When Co2Ge3O8 (space group No. 12) is calculated with rigid-ion Morse (force field), the softest optical mode frequency at q = 0 (negative if unstable) is 147.0 cm^-1. We ran GGA-PBEsol on a (110) film of AlHf (with a thickness of about 12 Å) and found that its density of states within about 0.2 eV of the Fermi energy is 0.925 states/eV per atom. When HgCdAgBSe4 (space group No. 82) is calculated with r2SCANh, the enthalpy of mixing ΔH_mix from the I-4 end members AgHg2BSe4 and AgCd2BSe4 is -2.415 meV/atom. When Sn4HfS2Se8 (space group No. 156) is calculated with rVV10, the ΔEf is -0.53 eV atom⁻¹. We ran r2SCAN+D3(BJ) on a sheet of HfTiSnS6 (space group R3) (1 layer) (remark: doubtful) and found that its mh* (harmonic average over directions) is 0.292 m₀. When a hafnium substitutional on niobium in PtNbSi (space group No. 62) (1-in-8 replacement) is calculated with GGA-PBEsol, the substitution energy is -0.92 eV. When MoNb4Ta3 (space group No. 229) is calculated with r²SCAN, the density of states within about 0.4 eV of the Fermi energy is 1.229 states/eV per atom and the enthalpy of mixing ΔH_mix from the Im-3m end members Ta3Mo5 and Ta3Nb5 is 15.84 meV/atom. We ran rMS-RPBEl on Hf6Ga2N (space group Fm-3m) and found that its volume per atom is 18.2 Å^3/atom. We ran GGA-PBEsol on neutral antisite gold on the antimony sublattice in Au4SrSb (space group No. 216) (24-atom supercell, referenced to the pure elements) and found that its defect formation enthalpy ΔHf is 0.05 eV. We ran rev-vdW-DF2 on a neutral Ge interstitial in SnGeSi4 (space group P-3m1) (36-atom cell) and found that its density of states within about 0.4 eV of the Fermi energy is 0.137 states/eV per atom. When Pd4InSb3 (space group No. 44) is calculated with r2SCAN+rVV10, the volume per atom is 20.1 Å^3/atom. When Zn5Pt5La2 (space group No. 47) is calculated with r2SCAN+SOC, the density of states within about 0.4 eV of the Fermi energy is 0.442 states/eV per atom. When CSiGe2 (space group No. 31) is calculated with HSE12s, the computed band gap is 0.00 eV. When a neutral Pd-on-Co antisite in V6CoPd (space group Pm-3) (32-atom cell, from the pure elements) is calculated with MACE-MPA-0 (machine-learned potential), the defect formation enthalpy ΔHf is 0.18 eV. When Sn4PdNi7Hf4 (space group No. 215) is calculated with PET-OMat-S (machine-learned potential), the ΔEf is -0.51 eV atom⁻¹. We ran DFT-LDA on a neutral Sb-on-I antisite in KMnSbI6 (space group P312) (27-atom cell, from the pure elements) (remark: doubtful: it includes the strain energy of another functional's geometry) and found that its defect formation enthalpy ΔHf is 3.02 eV. When an iron substitutional on indium in inverse perovskite InTi3N (1-in-8 replacement) is calculated with GGA-PBEsol (remark: doubtful), the substitution energy is 0.18 eV. In the lab, bulk Ga5PAs4 (alloy, F-43m) shows a band gap of 1.62 eV (300 K). When a (100)-oriented surface of Ga5PAs4 (space group No. 119) (4.0 Å slab) is calculated with r2SCAN+D3(BJ), the computed band gap is 1.86 eV. We ran MS-PBEl on Au substituting for Pt (next to 8 Al, 2 Cu and 1 Pt) in Pt2NiCuAl6 (space group Cm) (1 in 6) and found that its density of states within about 0.4 eV of the Fermi energy is 0.203 states/eV per atom. We ran PET-OMAD-S (machine-learned potential) on BiInAg (space group No. 71) (remark: without LO-TO splitting) and found that its top zone-centre optical mode is 183 cm^-1. When a (110)-oriented surface of Al4NiPtRu2 (space group No. 99) (4.3 Å slab) is calculated with HSE, the vacuum work function is 4.89 eV. When LuY3S3O4 (space group No. 38) is calculated with GGA-PBEsol, the volume per atom is 16.2 Å^3/atom. When a (100)-oriented surface of Sc4GeO8 (space group No. 12) (10.1 Å slab) is calculated with SevenNet-l3i5+D3(BJ) (machine-learned potential), the surface energy σ is 1.32 J m⁻². When a (001)-oriented surface of HgCdTe2 (space group No. 62) (12.1 Å slab) is calculated with GGA-PBEsol, the computed band gap is 0.84 eV. We ran BLYP on Nb substituting for Ti in BaSrTiSe4 (space group P21/m) (1 in 4) and found that its total spin moment ms of the cell is 0.997 μB and its maximum atom-resolved spin moment is 0.618 μB. When a sheet of Y2GeCl2 (space group No. 166) (layer count 1) is calculated with r²SCAN, the CBM depth below vacuum is 4.01 eV. We ran PBEsol+D3(BJ) on Al3CuMg3Ge2 (space group No. 189) and found that its ΔEf is -0.21 eV atom⁻¹. When a beryllium substitutional on lithium (site 2 of 2) in Föppl-structure lithium peroxide (1-in-16 replacement) is calculated with HSE, the computed electronic gap between occupied and empty levels is 2.466 eV, the total spin moment ms of the cell is 1 μB and the maximum atom-resolved spin moment is 0.420 μB. We ran r2SCAN+rVV10 on an oxygen substitutional on boron in CrB-type niobium monoboride (1-in-14 replacement) and found that its density of states within about 0.4 eV of the Fermi energy is 0.292 states/eV per atom. We ran optB88-vdW on a (11-20)-oriented surface of TiZr2HfN4 (space group No. 187) (6.2 Å slab) and found that its density of states within about 0.2 eV of the Fermi energy is 0.536 states/eV per atom. We ran HSE on the (001) surface of RbBS3 (space group P21/c) (8.4 Å film) and found that its computed minimum direct band gap is 3.464 eV. We ran SevenNet-0+D3(BJ) (machine-learned potential) on KRbAl2As2O (space group P-1) and found that its volume per atom is 23.4 Å^3/atom.